{"compound": "orthorhombic Li2ZnI4 (lithium tetraiodozincate)", "space_group": "Cmmm", "method": "r2SCAN+D3(BJ)", "static dielectric constant": 14.3}
{"compound": "BaRhO6I", "space_group": "P312", "system": "+4.5% shear strain between [11-20] and [0001]", "method": "r2SCAN", "computed band gap [eV]": 2.06}
{"compound": "LaYAuZn", "space_group": "F-43m", "method": "mBEEF", "volume [Å³ per atom]": 24.7}
{"compound": "tetragonal ordered Mg0.625Cd0.125Zn0.25O", "space_group": "P4/mmm", "method": "DD-r2SCANH", "computed band gap [eV]": 3.55}
{"compound": "epsilon-titanium(II) oxide", "system": "+4.5% equibiaxial strain in (0001)", "expt.": "unstrained TiO (Fm-3m): volume = 9.89 Å³/atom (diffraction)", "method": "r2SCAN", "volume [Å³ per atom]": 10.9}
{"compound": "orthorhombic TeO2 (tellurium(IV) oxide)", "space_group": "Fdd2", "expt.": "TeO2 (alpha-TeO2 (paratellurite), P41212): smallest direct gap = 3.79 eV (powder, diffuse reflectance spectroscopy)", "method": "TASK", "computed smallest direct gap [eV]": 5.141}
{"compound": "tetragonal CaMnPtSi2", "space_group": "I-4m2", "method": "PET-OMat-S (machine-learned potential)", "formation energy [eV per atom]": -0.71}
{"compound": "CdGa4Sb4Te", "space_group": "R3m", "method": "PBEsol", "lowest optical phonon at the zone centre (negative if imaginary) [cm⁻¹]": 26.85}